Calculated properties

1. V3Pd2 in I4/mmm: vdW-DF3-opt1 E$_{form}$ -0.2 eV per atom
2. BaSrRh₄Ge₂As₂ in Amm2, No. 38: mBEEF (remark: doubtful: it includes the strain energy of another functional's geometry) E$_{form}$ -0.9 eV per atom
3. FeGaSn in F$\bar{4}$3m: GGA-PBEsol (remark: not the ground state; doubtful) bulk modulus B$_0$ 120 GPa
4. Cu$_2$InFeSe$_4$ in I$\bar{4}$2m: LDA mean density of states in a window of roughly ±0.2 eV centred on E$_F$ 0.611 states/eV per atom, spin polarization ratio near the Fermi energy -24.39 %, largest single-site spin moment (m$_{max}$) 3.097 μB
5. Mg₂EuAs₂ in P-3m1, (0001) plane strained biaxially by -0.5%: PBEsol+SOC net spin moment 1.4 μB/atom
6. Hf$_2$MoAg in P4/mmm: GGA-PBEsol elastic Debye temperature θ$_D$ 248.2 K
7. V3MoN4 in P-6m2: GGA-PBEsol c$_{33}$ 917.4 GPa, c$_{44}$ 260.1 GPa, ν$_{VRH}$ 0.200, v$_L$ (polycrystal) 10.05 km/s, speed of sound (shear waves, polycrystal) 6.160 km/s, elastic Debye temperature θ$_D$ 982.9 K
8. RbCsS in F$\bar{4}$3m: GGA-PBEsol effective mass of electrons 0.34 m0
9. Mg$_3$Hf$_2$TiIr$_3$Al$_3$ in Imm2, -0.75% biaxial strain in the (001) plane: r²SCAN cell volume per atom 16 A^3/atom
10. Na$_2$Mg$_2$PSb in P4mm: GGA-PBEsol (remark: doubtful) static dielectric constant κ 19
11. Li2BaSrP2 in P-3m1: r²SCAN cell volume per atom 24 A^3/atom
12. stannite Ag₂ZnGeS₄: PET-OMat-S (machine-learned potential) lowest optical-branch frequency at the BZ center (negative for an imaginary mode) 48.92 1/cm
13. Sr$_3$S$_2$Te in P$\bar{3}$m1: HSE theoretical VBM–CBM gap 2.2 eV
14. Ta$_8$MnMo in P$\bar{1}$, at 7.5 GPa: r²SCAN cell parameter a 5.354 Å, lattice parameter b 5.359 Å, lattice constant c 6.292 Å, crystal density 16.10 g/cm3, ⟨d$_{NN}$⟩ 2.690 Å, shortest Mn–X distance (X in the first shell) 2.687 Å
15. ScSbSe$_3$ in P2$_1$/m: PET-OMAD-S+D3(BJ) (machine-learned potential) (remark: without LO-TO splitting) highest Γ-point phonon frequency 280 1/cm
16. ScNbO$_4$ in C2/m, +1.6% biaxial strain in the (001) plane: DSH theoretical smallest valence-to-conduction band gap at the same k-point 6.697 eV [measured: ScNbO4 (P2/c): optical gap 4.8 eV (from a fit with excitons, not a Tauc plot, at room temperature, by diffuse reflectance, on a powder)]
17. Heusler HfCo$_2$Sn: MACE-MPA-0 (machine-learned potential) lowest optical-branch frequency at the BZ center (negative for an imaginary mode) 152.0 1/cm
18. LaAgAs in P63/mmc: optPBE-vdW mean density of states in a window of roughly ±0.2 eV centred on E$_F$ 0.936 states/eV per atom
19. ScZr$_4$TiSi$_4$ in P4/m: HSE (remark: doubtful: it includes the strain energy of another functional's geometry) E$_{form}$ -0.9 eV per atom
20. GaAl2P3 in I-4m2: r²SCAN cell volume per atom 20 A^3/atom
21. Mg2Cd3S4Se in R3m, +1.5% biaxial strain in the (10-10) plane: r²SCAN cell volume per atom 25 A^3/atom
22. Mg3AlGaSe6 in R3m, +1.5% uniaxial strain along [1-100]: rVV10 strain energy 0.752 meV/atom, uniaxial normal stress (compression negative) 0.639 GPa
23. CdGaSbS in R3m: mBJ effective mass of electrons 0.16 m0
24. Ta$_2$NbTi$_3$C$_3$ in P3m1: LDA mean density of states in a window of roughly ±0.2 eV centred on E$_F$ 0.991 states/eV per atom
25. In$_2$GaAlSb$_4$ in R3m: PET-OMAD-S+D3(BJ) (machine-learned potential) VRH shear modulus G 23.10 GPa, VRH Young's modulus 59.97 GPa, c$_{11}$ 85.60 GPa, c$_{12}$ 33.57 GPa, c$_{13}$ 28.60 GPa, c$_{33}$ 93.46 GPa
26. TaZrSi in I4/mmm: r²SCAN cell parameter a 3.791 Å, lattice constant c 14.69 Å, crystal density 9.446 g/cm3, ⟨d$_{NN}$⟩ 2.615 Å, mean interatomic distance between zirconium and its 8 nearest neighbouring atoms 2.752 Å
27. β-CuAlO$_2$: GGA-PBEsol cell volume per atom 11 A^3/atom [measured: CuAlO2 (R-3m): volume 10.04 Å³/atom (diffraction)]
28. NaTlIn$_2$Cl$_4$ in P2/m: GGA-PBEsol (remark: doubtful) effective mass of electrons 0.37 m0
29. MgRuIrGa in F-43m: PET-OMat-S (machine-learned potential) lowest optical-branch frequency at the BZ center (negative for an imaginary mode) 112.7 1/cm
30. HfPtGa in P6$_3$/mmc: r²SCAN lowest optical-branch frequency at the BZ center (negative for an imaginary mode) 36.96 1/cm
31. Li2MgThTe4 in P2/m: PET-OMat-S (machine-learned potential) cell volume per atom 29 A^3/atom
32. TaTi2N3 in Amm2: HSE E$_{form}$ -1.4 eV per atom